1. BiSbO4 (space group P-4m2): DFT-LDA volume per atom 12.3 Å³/atom; vs experimental value: BiSbO4 (C2/c): volume = 12.86 Å³/atom (293 K, diffraction)
2. NiCoSi4 (space group R-3m, #166): DFT (PBEsol) volume per atom 12.7 Å³/atom
3. Al2Cr2NbTaC2 (space group P3m1, #156): DFT-LDA volume per atom 12.4 Å³/atom
4. AgCuAl3 (space group Cm), +1.6% uniaxial strain along [100]: EAM (force field) (remark: doubtful: it relaxed to a cell whose proportions differ from the given one's by over 8%) volume per atom 15.9 Å³/atom